{"compound": "Pt2AgCu3", "space_group": "P4/mmm", "method": "r2SCAN", "elastic constant C33 [GPa]": 185.2, "elastic constant C44 [GPa]": 90.71, "Poisson's ratio (Hill average)": 0.356, "longitudinal speed of sound in a polycrystal [km/s]": 4.256, "transverse speed of sound in a polycrystal [km/s]": 2.014, "elastic Debye temperature [K]": 281.7}
{"compound": "cubic Sc₆SnGeN", "space_group": "No. 216", "method": "MS-B86bl", "formation energy [eV per atom]": -0.78}
{"compound": "orthorhombic Sr₄CoVO₈", "space_group": "No. 59", "method": "r2SCAN", "net magnetic moment [μB per atom]": 0.21}
{"compound": "tetragonal SrMg₂Ir₄Si₄", "space_group": "No. 121", "method": "HSE06", "calculated band gap [eV]": 0.00}
{"compound": "KNa4Cl5", "space_group": "Immm", "method": "HSE06", "bulk modulus [GPa]": 23}
{"compound": "tetragonal triuranium silicide", "space_group": "No. 139", "system": "starting from orthorhombic Fmmm", "method": "HSE06", "remark": "doubtful: it includes the strain energy of another functional's geometry", "formation energy [eV per atom]": -0.28, "measured": "U3Si (I4/mcm): formation enthalpy = -100 kJ/mol (fluorine bomb calorimetry)"}
{"compound": "orthorhombic In₂SnGeGa₂S₆", "space_group": "No. 38", "method": "rMS-RPBEl", "density of states within about 0.4 eV of the Fermi level [states/eV per atom]": 0.344}
{"compound": "rhombohedral cesium tribromide", "space_group": "No. 166", "method": "PBEsol", "volume [Å³ per atom]": 56.7}